PBE0 run on L12 ErPt3 finished: formation energy from the elements = -1.19 eV/atom; vs experimental value: formation enthalpy -374.4 kJ/mol (powder, direct synthesis calorimetry)
revTPSS run on chalcostibite copper antimony disulfide [Pnma, orthorhombic] finished: formation energy from the elements = -0.20 eV/atom; vs experimental value: formation enthalpy -127 kJ/mol (at 298 K, by electromotive force measurements)
r2SCAN+rVV10 run on K5OBr2 [P21/m, monoclinic] finished: formation energy from the elements = -1.37 eV/atom
r2SCAN+rVV10 run on YTa6Cl18 [R-3, rhombohedral] finished: formation energy from the elements = -1.78 eV/atom
DFT (r2SCAN) run on BaFeCm2S5 [I4cm] finished: formation energy from the elements = -1.94 eV/atom
r2SCAN+rVV10 run on Cs8Br3Cl4 [C2/m, monoclinic] finished: formation energy from the elements = -2.02 eV/atom
DFT (r2SCAN) run on Rb2CoTe3O12 [R-3m] finished: formation energy from the elements = -1.27 eV/atom
RPBE run on zirconium trichloride [P63/mcm, hexagonal] finished: formation energy from the elements = -1.77 eV/atom; vs experimental value: ZrCl3 (ZrI3 type): formation enthalpy -710 kJ/mol
r2SCAN+rVV10 run on Ba2CuGa [Cm] finished: formation energy from the elements = -0.24 eV/atom
DFT (r2SCAN) run on Y5AlSi2 [I4/mcm, tetragonal] finished: formation energy from the elements = -0.63 eV/atom
DFT (r2SCAN) run on Ba6Ge2N [P21/c, monoclinic] finished: formation energy from the elements = -0.62 eV/atom
DFT (r2SCAN) run on Sn0.75Ir0.25O2 [P42/mnm], random alloy finished: formation energy from the elements = -1.60 eV/atom
revTPSS run on SrCd2Sb2 [P-3m1, trigonal] finished: formation energy from the elements = -0.50 eV/atom
r2SCAN+rVV10 run on Np(HPO3)2 [P-3m1, trigonal] finished: formation energy from the elements = -2.27 eV/atom
PBE0 run on TmPt2 [Fd-3m] finished: formation energy from the elements = -1.23 eV/atom
DFT (r2SCAN) run on Ba8PdP2 [C2/m, monoclinic] finished: formation energy from the elements = -0.62 eV/atom